Simulation summary

Within r2SCAN meta-GGA, cubic Nb (Fd-3m) is found to have a calculated electronic band gap of 0.00 eV. Experiment gives Nb (Im-3m) a band gap of 0 eV (a metal, no gap). Within HSE06 hybrid DFT, a hexagonal UCuGe(11-20) slab (P-6m2) (slab thickness = 4.1 Å) is found to have a calculated electronic band gap of 0.00 eV. Within HSE06 hybrid DFT, a hexagonal LaSF(11-20) slab (P-6m2) (slab thickness = 4.1 Å) is found to have a calculated electronic band gap of 2.66 eV. Experiment gives bulk LaSF (P4/nmm) a band gap of 2.8 eV (optical absorption edge). Within HSE06 hybrid DFT, an orthorhombic Hf2NiC(001) slab (Cmcm) (slab thickness = 8.4 Å) is found to have a calculated electronic band gap of 0.00 eV. monoclinic YInGa2Al2N6 (C2) was studied in LAK, where its calculated electronic band gap equals 2.09 eV. Within HSE06 hybrid DFT, a rhombohedral Au2AgZn4(0001) slab (R-3m) (slab thickness = 6.9 Å) is found to have a calculated electronic band gap of 0.00 eV. orthorhombic Y2ZrCo2 (Immm) was studied in DFT (PBEsol), where its calculated electronic band gap equals 0.00 eV. hexagonal Fe3S4 (P63/m) was studied in r2SCAN meta-GGA, where its calculated electronic band gap equals 0.00 eV. Within HISS, a cubic YB6(110) slab (Pm-3m) (slab thickness = 5.8 Å) is found to have a calculated electronic band gap of 0.00 eV. an orthorhombic SrAg4Ge2(100) slab (Cmmm) (slab thickness = 6.6 Å) was studied in HISS, where its calculated electronic band gap equals 0.00 eV. a rhombohedral CuIrS2(11-20) slab (R-3m) (slab thickness = 10.7 Å) was studied in HSE06 hybrid DFT, where its calculated electronic band gap equals 1.13 eV. Within r2SCAN meta-GGA, a cubic WRu2Al(110) slab (Fm-3m) (slab thickness = 4.3 Å) is found to have a calculated electronic band gap of 0.00 eV.